First-principles data

ordered PtSe0.25S1.75 (P3m1, #156), sheet, 1 layer by HSE06 (remark: doubtful) → E_vac − E_CBM 4.38 eV
Li4Mg (C2/m, #12) by PBEsol → formation energy -0.02 eV per atom
In2GaAlO6 (R3, #146) by SevenNet-l3i5 (machine-learned potential) → cell volume per atom 11.0 Å^3/atom
MgS, (001) film, about 10 Å thick, with Ca for the outermost Mg by HSE06@PBE → ionization energy 5.26 eV
Be2Si2As3P (Pm, #6), Sb at the Si position (Sb_Si) (next to 2 As and 2 P), 1 in 8 by PET-MAD-S 1.6 (machine-learned potential) → substitution energy 1.40 eV
BeZn2S2Te (Imm2, #44), (010) slab, 7.8 Å film by PBE+D3(BJ) → E_vac − E_CBM 3.26 eV
Na2PdC2 (P-3m1, #164) by PBEsol → a 4.454 Å, unit-cell parameter c 5.220 Å; vs experimental value: a = 4.464 Å (powder diffraction)
MnS2 (P-1, #2) by PBE+D3(BJ) (remark: doubtful: the gap is so narrow that the bands may be inverted) → effective mass of electrons 3.92 m₀
FeCoPtNi (Pmmm), Ag substituting for Co, 1 in 8 by PBE → DOS within ~0.4 eV of EF 0.750 states/eV per atom, spin polarization near EF -48.00 %, net spin magnetization integrated over the cell 43.77 Bohr magnetons, largest on-site spin moment 2.986 Bohr magnetons
SrBi3, (111) film, about 12 Å thick, with Sn for the outermost Bi by PBEsol → WF 3.41 eV
Ti2GeSi3 (C2), (100) surface, 6.3 Å film by PBEsol → WF 4.29 eV
Co (Fm-3m, #225) by PBE → DOS within ~0.4 eV of EF 1.153 states/eV per atom, spin polarization near EF -68.01 %, largest on-site spin moment 1.642 Bohr magnetons; vs experimental value: Co (cubic close-packed (fcc), nanocrystalline, Fm-3m): ordered moment 1.8 μB (film, 21.6 nm, for Co, 300 K, SQUID magnetometry)
MgCd4Zn3O8 (Pm, #6), Ga at the Cd position (Ga_Cd) (site 2 of 4), 12.5% Ga by r²SCAN → calculated largest spacing between adjacent energy levels near the Fermi level 0.699 eV, calculated E_gap (HOMO-LUMO) 0.000 eV
NaBaBi (P31m), neutral Na interstitial, 27-atom cell by HSEsol → largest on-site spin moment 0.013 Bohr magnetons
rock salt RbCl, (001) slab, 13.4 Å film by MS2 → E_vac − E_CBM 0.85 eV; vs experimental value: RbCl (Fm-3m): electron affinity 0.5 eV (film, photoelectric yield with synchrotron radiation)
r-BN (R3m) by HSE06@PBE → calculated bandgap energy 5.40 eV; vs experimental value: optical gap 5.95 eV (3-layer polytype, 8 K, micro-photoluminescence)
SiO2, (100) film, about 8 Å thick, with Se for the outermost O by PBEsol+D3(BJ) (remark: doubtful) → WF 3.61 eV
WMoN (R3m), (11-20) surface, 4.3 Å film by r²SCAN (remark: doubtful: it includes the strain energy of another functional's geometry) → γ_surf 2.99 J m-2
h-ScN, (11-20) slab, 9.2 Å film by PBE → γ_surf 1.40 J m-2
RuAl2B6 (R-3m, #166), neutral B vacancy defect (v_B), 36-atom cell, from the pure elements by r²SCAN → E_form -0.48 eV
TaNbTeSe7 (P1, #1) by PBE+SOC → DOS within ~0.4 eV of EF 0.285 states/eV per atom
ordered AlTe0.5Se0.5, sheet by HSE06+D3(BJ) → calculated bandgap energy 2.18 eV
ordered CdS0.8Se0.2 (Imm2, #44), (100) slab, 6.2 Å film by r²SCAN → calculated bandgap energy 2.09 eV
WCrSe4 (P-6m2), Te substituting for Se (next to 3 W), 1 in 16 by rev-vdW-DF2 → a 3.268 Å, unit-cell parameter c 13.01 Å, average of the 3 shortest interatomic distances from the doping site 2.714 Å, relative variation of the volume per atom 1.674 %